Simulation summary

a Pb$_2$CdS$_2$Se(10$\bar{1}$0) slab [P$\bar{3}$m1] (film thickness 10.7 Å) was studied in PW91, where its E$_{vac}$ − E$_{CBM}$ equals 4.35 eV. An isolated sheet of In$_2$Sb$_4$Se$_6$Te$_3$ was studied in GGA-PBEsol, where its E$_{vac}$ − E$_{CBM}$ equals 5.06 eV. Within HSE06@PBE, an α-quartz SiO$_2$(0001) slab (film thickness 5.5 Å) is found to have an E$_{vac}$ − E$_{CBM}$ of 4.36 eV. Experiment gives SiO2 (phase not stated) an electron affinity of 0.9 eV. Within r²SCAN, a HfMoO$_5$(010) slab [Cm] (film thickness 5.7 Å) is found to have an E$_{vac}$ − E$_{CBM}$ of 4.55 eV. Within GGA-PBEsol, a rock salt PbSe(110) slab (film thickness 4.4 Å) is found to have an E$_{vac}$ − E$_{CBM}$ of 3.29 eV. Experiment gives PbSe (Fm-3m) an electron affinity of 4.2 eV. An isolated sheet of As$_2$Se$_3$ was studied in PBE+D3(BJ), where its E$_{vac}$ − E$_{CBM}$ equals 3.75 eV. an In$_2$CO(11$\bar{2}$0) slab [R3m] (film thickness 9.2 Å) was studied in r²SCAN, where its E$_{vac}$ − E$_{CBM}$ equals 4.73 eV. Within GGA-PBEsol, the (010) surface of Li3Al2GaO6 [C2/m] (12.8 Å film) is found to have an E$_{vac}$ − E$_{CBM}$ of 2.56 eV. a hexagonal La$_2$O$_2$S(11$\bar{2}$0) slab [P$\bar{3}$m1] (film thickness 10.2 Å) was studied in GGA-PBE, where its E$_{vac}$ − E$_{CBM}$ equals 1.71 eV. A sheet of ZrSSe was studied in HSE (remark: doubtful), where its E$_{vac}$ − E$_{CBM}$ equals 4.87 eV. Within HSE06@PBE, an ordered Cd$_{0.5}$Hg$_{0.5}$S(11$\bar{2}$0) slab [P3m1] (film thickness 6.2 Å) is found to have an E$_{vac}$ − E$_{CBM}$ of 4.01 eV. Within PBE0, an ordered YSc$_{0.5}$In$_{0.5}$N$_2$(100) slab [I4/mmm] (film thickness 4.8 Å) is found to have an E$_{vac}$ − E$_{CBM}$ of 2.08 eV. Within HSE06@PBE, a GaN(10$\bar{1}$0) slab (film thickness 5.6 Å) is found to have an E$_{vac}$ − E$_{CBM}$ of 3.65 eV. Experiment gives the (10-10) surface of GaN (P63mc) an electron affinity of 4.06 eV ((10-10) face, scanning tunnelling spectroscopy in vacuum). Within PBE+D3(BJ), an isolated sheet of CaCdBr$_4$ [C2/m] (N = 2 layers) is found to have an E$_{vac}$ − E$_{CBM}$ of 4.08 eV. a zinc blende CdSe(110) slab [F$\bar{4}$3m] (film thickness 6.6 Å) was studied in HSEsol, where its E$_{vac}$ − E$_{CBM}$ equals 4.01 eV. Experiment gives CdSe (P63mc) an electron affinity of 4.95 eV (approximate value). Within rev-vdW-DF2, an isolated sheet of SnBiSbS$_4$ [R3m] (1-layer-thick film) (remark: doubtful) is found to have an E$_{vac}$ − E$_{CBM}$ of 5.42 eV. The (11-20) surface of YZnPO [R-3m] (7.7 Å film) was studied in GGA-PBE, where its E$_{vac}$ − E$_{CBM}$ equals 2.48 eV. an ordered Ge$_{0.25}$Si$_{0.75}$(100) slab [C2/m] (18.9 Å slab, dangling bonds saturated with H) was studied in GGA-PBEsol, where its E$_{vac}$ − E$_{CBM}$ equals 3.91 eV. Within r2SCAN+D4, an ordered Cd$_{0.5}$Zn$_{0.5}$Se(11$\bar{2}$0) slab [P3m1] (film thickness 4.1 Å) is found to have an E$_{vac}$ − E$_{CBM}$ of 3.28 eV. Within HSE06@PBE, a HfSiO$_4$(010) slab [Cmmm] (film thickness 13.1 Å) is found to have an E$_{vac}$ − E$_{CBM}$ of 5.01 eV. Within vdW-DF-C09, an isolated sheet of r-BN [R3m] (N = 2 layers) (remark: doubtful) is found to have an E$_{vac}$ − E$_{CBM}$ of 1.61 eV. Measurements on BN (cubic, F-43m) find an electron affinity of -0.3 eV. Within r²SCAN, a zinc blende Sn$_{0.5}$Ge$_{0.5}$(110) slab (10.8 Å slab, dangling bonds saturated with H) is found to have an E$_{vac}$ − E$_{CBM}$ of 3.77 eV. A (110) thin film of GaP (thickness t ≈ 10 Å) was studied in GGA-PBEsol, where its E$_{vac}$ − E$_{CBM}$ equals 4.47 eV. Within HSE06@PBE, a rutile HfO$_2$(100) slab (film thickness 12.1 Å) is found to have an E$_{vac}$ − E$_{CBM}$ of 3.17 eV. When HfO2 (phase not stated) is measured, the electron affinity is 2.5 eV. Within r2SCAN+D3(BJ), an isolated sheet of tetragonal SnO (N = 3 layers) is found to have an E$_{vac}$ − E$_{CBM}$ of 3.74 eV. Measurements on SnO (P4/nmm) find an electron affinity of 3.8 eV (printed film about 4 nm thick, UPS). Within DFT-LDA, a ScGaO$_3$(11$\bar{2}$0) slab [R$\bar{3}$] (film thickness 5.2 Å) is found to have an E$_{vac}$ − E$_{CBM}$ of 4.21 eV. The (10-10) surface of 4H-SiC [P63mc] (5.4 Å film, hydrogen-capped) was studied in PBE+D3, where its E$_{vac}$ − E$_{CBM}$ equals 1.94 eV. Within HSE03, the (001) surface of diamond-cubic Ge [Fd-3m] (13.0 Å film, hydrogen-capped) is found to have an E$_{vac}$ − E$_{CBM}$ of 3.67 eV. Within DFT-LDA, an isolated sheet of ordered Cd$_{0.5}$Mg$_{0.5}$Cl$_2$ is found to have an E$_{vac}$ − E$_{CBM}$ of 4.37 eV. Within HSE06@PBE, a fluorite CdF$_2$(110) slab [Fm$\bar{3}$m] (film thickness 11.2 Å) is found to have an E$_{vac}$ − E$_{CBM}$ of 3.80 eV. In experiments on CdF2 (fluorite, Fm-3m), the electron affinity is 4 eV (single crystal, photoemission yield). Within HSE, a sheet of SnZnSe2 [R3m] (1 layer) (remark: doubtful) is found to have an E$_{vac}$ − E$_{CBM}$ of 4.77 eV. Within r²SCAN, a ScGaAlN$_3$(11$\bar{2}$0) slab [P3m1] (film thickness 9.7 Å) is found to have an E$_{vac}$ − E$_{CBM}$ of 2.37 eV.